* cesium strontium chloride (CsSrCl3) [R-3, #148]: hybrid DFT (HSE06) calculated Eg^dir 6.53 eV
* CsFeOSe [Ima2, #46]: hybrid DFT (HSE06) heat of formation -1.37 eV per atom
* NaLiScF5 [Cmc21]: DFT (r2SCAN) density ρ 2.54 g/cm3, energy relative to the most stable decomposition products 51 meV atom⁻¹, cohesive energy per atom 5.02 eV per atom
* AgCoF4 [Cmcm, #63]: r²SCAN+U heat of formation -1.79 eV per atom
* Li2NiAlO4 [P-1, #2], double counting: following, kelvin: 600: PBEsol+DMFT at 600 K, paramagnetic largest long-time local moment (z component, paramagnetic DMFT) 1.0 Bohr magnetons, largest DMFT instantaneous local moment m_inst along the spin quantisation axis 1.34 Bohr magnetons
* Rb2LiAlF6 [R-3m, #166]: r²SCAN+rVV10 calculated VBM–CBM gap 8.58 eV
* Li2Ca5B2N6 [P2/m, #10]: DFT (r2SCAN) calculated Eg^dir 1.14 eV
* PbEu2I6 [P42/m]: DFT (r2SCAN) V/N 65.7 Å³/atom
* CrTi3O8 [Cmmm, #65]: DFT (r2SCAN) density ρ 4.41 g/cm3, energy relative to the most stable decomposition products 50 meV atom⁻¹, cohesive energy per atom 6.35 eV per atom
* ScNi4Be [Cmmm, #65]: DFT (r2SCAN) shear modulus μ 74 GPa, E 193 GPa
* BaNi2Sb2 [P4/nmm, #129]: DFT (r2SCAN) heat of formation -0.56 eV per atom
* LuBi3O4Se2 [Cm, #8]: r²SCAN+rVV10 V/N 18.9 Å³/atom
* GdGa4 [Imma, #74]: DFT (r2SCAN) shear modulus μ 40 GPa, E 102 GPa
* rubidium tetrafluoroferrate(III) (RbFeF4) [P4/mmm, #123]: r²SCAN+U V/N 16.2 Å³/atom [experiment: RbFeF4 (Pbcm): volume = 15.10 Å³/atom (diffraction)]
* PbGeF8 [Cmmm, #65]: DFT (r2SCAN) calculated Eg^dir 2.94 eV
* La2TiVO6 [C2/m, #12]: r²SCAN+U max. atomic moment 2.01 Bohr magnetons, saturation magnetization 0.00 T, FM stabilisation energy against the most favourable competing order -20 meV per magnetic atom
* Tl2HgGeTe4 [I-42m, #121]: DFT (r2SCAN) density ρ 7.53 g/cm3, energy relative to the most stable decomposition products -5 meV atom⁻¹, cohesive energy per atom 2.45 eV per atom
* SrCuBS3 [C2/m]: DFT (r2SCAN) energy relative to the most stable decomposition products 56 meV atom⁻¹
* PtGeS [Pca21, #29]: r²SCAN+rVV10 shear modulus μ 88 GPa, E 222 GPa
* Ca5P3H [P63/mcm, #193]: DFT (r2SCAN) V/N 21.4 Å³/atom
* Ba3CoFeO7 [Cm, #8]: r²SCAN+U density ρ 5.29 g/cm3, energy relative to the most stable decomposition products 112 meV atom⁻¹
* LuRh2B [P6222, #180]: DFT (r2SCAN) V/N 15.0 Å³/atom
* K2Cr3S4 [Fmmm, #69]: r²SCAN+rVV10 (remark: the magnetic order is undecided) total magnetic moment per atom 0.00 μB/atom
* orthorhombic chromium mononitride [Pmmn, #59]: DFT-PBE V/N 8.8 Å³/atom [experiment: CrN (Fm-3m): volume = 8.92 Å³/atom (diffraction)]